PBEsol run on NaH (Fm3̄m, #225) finished: calculated density = 1.449 g cm⁻³, mean NN distance = 2.396 Å, a-axis length = 4.792 Å, average distance from the H site to its 6 nearest neighbors = 2.396 Å [experiment: density = 1.4 g/cm³ (rock-salt), a = 4.88 Å (rock salt, X-ray diffraction)]
SevenNet-l3i5 (machine-learned potential) run on HfTi2C3 (I4/mmm) finished: formation enthalpy = -0.87 eV atom⁻¹
PBEsol run on antifluorite Rb2S (Fm-3m), +2.25% uniaxial strain along [001] finished: polycrystalline P-wave velocity = 3.067 km s⁻¹, transverse wave speed cT in a polycrystalline solid = 1.637 km s⁻¹, elastic Debye temperature θD = 162.5 K
PBEsol run on ordered In₀.₅Al₀.₅N (P3m1, #156) finished: shear modulus (VRH average) = 75.76 GPa, VRH Young's modulus = 196.6 GPa, C11 = 262.9 GPa, C12 = 108.8 GPa, C13 = 96.08 GPa
PBEsol on HSE06 bands+SOC run on rock-salt CaSe (Fm-3m), +2.25% uniaxial strain along [001] finished: direction-averaged μe at 300 K = 67.11 cm²/Vs, μe along the stress axis at 300 K = 68.16 cm²/Vs, mean transverse electron mobility (⊥ to the loading axis, 300 K) = 66.59 cm²/Vs, hole mobility μh at 300 K (averaged over directions) = 40.03 cm²/Vs, μp (∥ stress, 300 K) = 35.63 cm²/Vs, 300 K mobility of holes averaged over directions perpendicular to the stress = 42.23 cm²/Vs
rev-vdW-DF2 run on antiperovskite Sr₃NSb finished: volume per atom = 28.2 A^3/atom
r²SCAN run on fcc Ag, [110], [001] shear strain component = +3% (remark: doubtful) finished: strain energy = 0.789 meV atom⁻¹
PBEsol run on NiAs-type ScTe (P63/mmc), -2.4% uniaxial strain along [0001] finished: mean lateral strain ε_lat = 1.177 %
PBEsol run on otavite (CdCO3) (R-3c) finished: calculated density = 4.983 g cm⁻³, mean NN distance = 1.495 Å, a-axis length = 4.960 Å, c-axis length = 16.18 Å, mean separation ⟨d⟩ between cadmium and its 6 closest neighbors = 2.297 Å [experiment: density = 4.96 g/cm³ (otavite, calcite type, specific gravity), a = 4.96, c = 16.33 Å (G0_1 type)]
Vashishta (force field) run on beta-cristobalite SiO2 (I-42d), +1% uniaxial strain along [001] finished: volume per atom = 14.5 A^3/atom [experiment: unstrained SiO2 (P3221): volume = 13.03 Å³/atom (diffraction)]
PBE+U run on ZnGeN2 (R-3m), -0.5% biaxial strain in the (0001) plane finished: volume per atom = 9.6 A^3/atom [experiment: unstrained ZnGeN2 (Pna21): volume = 11.40 Å³/atom (diffraction)]
BLYP run on D022 NbPd₃ finished: DOS within ~0.2 eV of EF = 0.501 states/eV per atom, average Fermi velocity = 4.546 10⁵ m/s